First-principles data

Task: estimate the rev-vdW-DF2 result for W3MoTe8 (space group P-6m2) (+1.2% uniaxial strain along [11-20]) (remark: doubtful).
Answer: hole effective mass (harmonic mean over directions) 1.365 m0

Q: What does r²SCAN give for Mg1 O3 Ta1 (space group Pm-3m)?
A: The volume is 13 Å³/atom.

Q: What does mBJ give for SnCSi2O8 (space group Imm2) (remark: doubtful)?
A: The hole effective mass (harmonic mean over directions) is 1.862 m0.

Q: What does MACE-MPA-0 (machine-learned potential) give for ZrWN2 (space group P-3m1)?
A: The isotropic shear modulus μ (Hill approximation) is 108.0 GPa, the E_VRH is 287.8 GPa, the elastic stiffness constant C11 is 396.2 GPa, the elastic stiffness constant C12 is 190.9 GPa, the elastic stiffness constant C13 is 236.7 GPa and the elastic stiffness constant C33 is 500.6 GPa.

Q: What does PBE give for hafnium silicate (space group F-43m)?
A: The volume is 23 Å³/atom.
In experiments on HfSiO4 (I41/amd), the volume is 10.73 Å³/atom (diffraction).

Q: What does PBE give for B2 WMo (space group Pm-3m)?
A: The volume is 16 Å³/atom.

Q: What does rigid-ion Morse (force field) give for Ba2ZrSnO6 (space group P4/mmm) (+1.2% biaxial strain in the (001) plane)?
A: The volume is 15 Å³/atom.

Task: estimate the PET-OMAD-S (machine-learned potential) result for CSi3 (space group P3m1) (+2.4% uniaxial strain along [0001], other dimensions held).
Answer: ΔE vs. the undeformed cell 7.914 meV atom⁻¹ and uniaxial normal stress (compression negative) 7.080 GPa